DFT results

At the rVV10 level, zirconium molybdate (space group C2/m, No. 12) shows a computed band gap of 2.98 eV.

At the WC level, TaPd2Zn (space group P4/mmm, No. 123) shows a V/N of 14.9 Å³ per atom.

At the PBEsol level, YNi4Ge (space group Cmmm, No. 65) shows an E_f of -0.54 eV per atom.

According to r²SCAN+D4, BaSr2H3O3Br3 (space group R3) has a CBM effective mass of 0.36 m₀.

At the r2SCAN level, Ir3Li (space group P4/mmm, No. 123) shows a V/N of 13.8 Å³ per atom. Measurements on Ir3Li (Imm2) find a volume of 13.57 Å³/atom (diffraction).

According to PBEsol, BaCdOTe (space group P63mc, No. 186) has an E_f of -1.57 eV per atom.

At the PBEsol level, Cs2NiF5 (space group P4/mmm, No. 123) shows a V/N of 20.4 Å³ per atom.

At the PBEsol level, RuLiZn2 (space group Fm-3m, No. 225) shows a lowest optical phonon frequency at Γ (imaginary shown as negative) of 179.8 cm-1, an electron-phonon coupling constant λ of 0.236 and a mean free path le of conduction electrons at 300 K of 10.89 nm.

At the SevenNet-0 (machine-learned potential) level, BeZnGeSiAs4 (space group I-4, No. 82) shows an elastic stiffness c44 of 25.51 GPa, a ν (Hill average) of 0.351, a longitudinal acoustic velocity (polycrystalline average) of 4.440 km s⁻¹, a transverse acoustic velocity vT in polycrystalline form of 2.126 km s⁻¹ and an elastic Debye temperature θD of 256.9 K.

At the MS-B86bl level, Hg2AgInSe4 (space group I-42m, No. 121) shows a V/N of 29.2 Å³ per atom.

According to PBEsol, TaNb2HfC4 (space group P3m1, No. 156) has an E_f of -0.18 eV per atom.

According to PET-MAD-S 1.6 (machine-learned potential), Cu2GeSTeSe (space group P21) has a V/N of 22.1 Å³ per atom.

According to PBEsol, Sn6SiO8 (space group F-43m, No. 216) has a static εr of 14.2.

According to HSE06, SrPdTe (space group F-43m, No. 216) has a V/N of 27.2 Å³ per atom.

According to PET-OMAD-S (machine-learned potential), TaNbAsBi (space group Pmm2, No. 25) has a Voigt–Reuss–Hill shear modulus of 62.47 GPa, a Hill Young's modulus EH of 163.2 GPa, a ν (Hill average) of 0.306, a longitudinal acoustic velocity (polycrystalline average) of 4.376 km s⁻¹, a transverse acoustic velocity vT in polycrystalline form of 2.312 km s⁻¹ and an elastic Debye temperature θD of 284.4 K.

According to r²SCAN0, NaIn3Sb2Te2 (space group P-4m2) has a computed smallest valence-to-conduction band gap at the same k-point of 1.645 eV.